Simulation summary

At the HSE06@PBE level, a sheet of Ga2TeSe (R3m) (1 layer) shows a theoretical band gap Eg of 1.92 eV. When GaTe0.5Se0.5 (alloy, monoclinic, C2/m) is measured, the band gap is 1.8 eV (nanostructure, photoluminescence).